TiRu$_4$Al$_3$ intermetallic (space group I4/mmm) was studied in r2SCAN, where its formation energy equals -0.8 eV/atom. Within r2SCAN, Al4PAs2Sb (space group R3m) is found to have a volume of 24 Å³/atom. Within HSE06, Cu8Al (space group I4/mmm) is found to have a density of states within about 0.2 eV of the Fermi level of 0.239 states/eV per atom. hcp gold was studied in r2SCAN (remark: doubtful), where its energy relative to the fcc structure equals 2.50 meV/atom. YCuNiB$_2$C (space group I-4m2) was studied in LAK, where its density of states within about 0.2 eV of the Fermi level equals 0.457 states/eV per atom. Within HSE06, Mg2CoCu3 (space group R-3m) is found to have a volume of 14 Å³/atom. Within r2SCAN, pyrite-type GeN$_2$ (20 GPa) (remark: without LO-TO splitting) is found to have a highest zone-center phonon of 1052 cm-1. Within HSE06, KTlS$_2$ (potassium thallium sulfide) (space group P-6m2) (constrained to the RbTlS$_2$ lattice) is found to have a calculated smallest direct gap of 2.415 eV. LaY$_3$O (lanthanum yttrium oxide) (space group P4/mmm) was studied in r2SCAN (remark: doubtful: the cell and its end members may not have kept one structure), where its energy of mixing from La4O and Y4O in the Pm-3m structure equals -42.02 meV/atom. Within HSE06, CdRhPdZn intermetallic (space group F-43m) is found to have a bulk modulus of 148 GPa. SrHN (space group I4mm) was studied in r2SCAN, where its electron effective mass equals 0.32 m_e. Ti$_8$Hg intermetallic (space group I4/mmm) was studied in PBEsol, where its elastic constant C33 equals 129.3 GPa, its elastic constant C44 equals 81.38 GPa, its Poisson's ratio (Hill average) equals 0.350, its longitudinal speed of sound in a polycrystal equals 5.180 km/s, its transverse speed of sound in a polycrystal equals 2.490 km/s and its elastic Debye temperature equals 324.7 K. BaNi$_2$Cd intermetallic (space group R-3m) was studied in HSE06, where its formation energy equals 0.0 eV/atom. InGa5As6 (space group R3) was studied in r2SCAN, where its density equals 5.345 g/cm³, its mean distance to the nearest neighbour equals 2.466 Å, its lattice constant a equals 7.008 Å, its lattice constant c equals 20.01 Å and its mean distance from the As site to its 4 nearest neighbours equals 2.487 Å. Within MACE-MPA-0 (machine-learned potential), Ag$_3$NiAl$_4$ intermetallic (space group P4/mmm) (remark: without LO-TO splitting) is found to have a highest zone-center phonon of 308 cm-1. Within r²SCAN0, Ga$_4$SnAs$_2$Se (space group I-42m) is found to have a volume of 24 Å³/atom. Mg$_2$CdZnSe$_3$S (space group Cm) was studied in r2SCAN, where its hole mass (harmonic mean over directions) equals 0.444 m_e, its highest zone-centre vibration of the computed cell equals 329.7 cm⁻¹ and its energy of mixing from Mg2CdZnSe4 and Mg2CdZnS4 in the I-42m structure equals 3.475 meV/atom. RbPt2Se3 (space group R-3m) was studied in PBEsol, where its lowest optical phonon at the zone centre (negative if imaginary) equals 39.96 cm⁻¹. Zn$_3$Al intermetallic (space group Pm-3m) was studied in LDA, where its density of states within about 0.4 eV of the Fermi level equals 0.284 states/eV per atom. Ta$_2$VFe$_2$Co intermetallic (space group C2/m) was studied in r²SCAN+SOC (remark: doubtful), where its density of states within about 0.4 eV of the Fermi level equals 1.005 states/eV per atom, its largest spin moment on one atom equals 2.277 μB, its largest orbital moment on one atom, in size equals 0.090 μB and its energy of mixing from Ta2VFe3 and Ta2VCo3 in the R-3m structure equals 20.47 meV/atom. Within PBEsol, IrRhZnGa intermetallic (space group F-43m) is found to have a resistivity at 300 K of 3 μΩ cm. Within LDA, Hf$_2$SiP$_3$ (space group P-4m2) is found to have a calculated band gap of 0.0 eV. RaPtBr$_6$ (radium platinum bromide) (space group R-3m) was studied in optB86b-vdW (remark: doubtful), where its electron effective mass equals 0.36 m_e. Ga$_2$Al$_3$P$_3$Sb$_2$ (space group Imm2) was studied in r2SCAN, where its lowest optical phonon at the zone centre (negative if imaginary) equals 64.26 cm⁻¹, its mean lattice thermal conductivity at 300 K equals 23.82 W/(m K) and its mean lattice thermal conductivity at 300 K with a single isotope of each element equals 24.26 W/(m K). NbTaW$_2$Mo$_4$ intermetallic (space group P4/mmm) was studied in PBEsol (remark: without LO-TO splitting), where its highest zone-center phonon equals 260 cm-1. triclinic TlAgNa2Br5Cl (space group P1) was studied in LDA, where its volume equals 27 Å³/atom. TeAsI (space group P2$_1$/m) was studied in r²SCAN+D4+SOC, where its volume equals 33 Å³/atom. Within LDA, YPt$_2$Ag$_3$ intermetallic (space group Imm2) (remark: doubtful: it includes the strain energy of another functional's geometry) is found to have a formation energy of -0.4 eV/atom. Within PBEsol, Ti2PtRuSi2 (space group Pmn21) is found to have an elastic Debye temperature of 457.2 K. CdZn$_3$Se$_3$Te (space group Pmm2) was studied in HISS+SOC, where its bulk modulus equals 60 GPa. CsNaSe (cesium sodium selenide) (space group P-6m2) was studied in PBEsol, where its volume equals 35 Å³/atom. Experiment gives CsNaSe (P4/nmm) a volume of 33.56 Å³/atom (diffraction). FeGa intermetallic (space group Pm-3m) was studied in r2SCAN, where its volume equals 13 Å³/atom. In experiments on FeGa (R-3m), the volume is 13.33 Å³/atom (diffraction).